DFT results

[r²SCAN] ordered InP₀.₆Sb₀.₄ [R3m, rhombohedral]: theoretical Eg = 0.00 eV
[r²SCAN] GdPd2P2 [I4/mmm], (100) surface, 4.1 Å film (remark: doubtful): DOS within ~0.2 eV of EF = 0.400 states/eV per atom, electron spin polarization in an energy window around EF = 10.59 %
[GGA-PBE] 3R-tantalum carbosulfide: DOS within ~0.2 eV of EF = 0.262 states/eV per atom
[B3LYP] hexagonal WO3 [P6/mmm]: theoretical Eg = 2.12 eV; vs experimental value: WO3 (hexagonal, P6/mmm): band gap = 2.74 eV (nanostructure, UV-vis diffuse reflectance)
[GGA-PBEsol] sodium metaniobate [R3c, rhombohedral] (remark: doubtful): directionally averaged hole effective mass (harmonic mean) = 3.334 m_e
[r²SCAN] 3R-tantalum disulphide: DOS within ~0.2 eV of EF = 0.707 states/eV per atom, Fermi-surface average of vF = 2.835 10⁵ m/s
[LDA] FeMnSSe(112̄0) surface [R3m, rhombohedral], thickness t = 7.0 Å (remark: doubtful): DOS within ~0.2 eV of EF = 0.829 states/eV per atom, electron spin polarization in an energy window around EF = -16.83 %, max. atomic spin moment ms = 3.106 Bohr magnetons
[LDA] NbWS3Se [P3m1], Zr substituting for Nb, 1 in 4 (remark: doubtful: it includes the strain energy of another functional's geometry): substitution energy E_sub = -0.24 eV
[HSE] hafnium chloronitride, Nb-for-Hf substitution (Nb_Hf) in a sheet, 1 of 8 replaced (remark: doubtful): net magnetic moment of the simulation cell (spin only) = 0.500 Bohr magnetons, max. atomic spin moment ms = 0.167 Bohr magnetons
[r²SCAN] MgAgAs-type LuAuSn(110) surface, thickness t = 4.7 Å: valence band maximum below the vacuum level = 3.91 eV
[GGA-PBEsol] ordered YGaAl₀.₅In₀.₅N₃ [P1, triclinic]: theoretical width of the largest electronic gap close to EF = 2.126 eV, theoretical energy gap between occupied and unoccupied states = 2.126 eV
[r²SCAN] ordered In₁.₅Al₀.₅BSb₃ [P2, monoclinic], Sn-for-Sb substitution (Sn_Sb) (next to 1 B), 1 of 12 replaced: substitution energy E_sub = 0.56 eV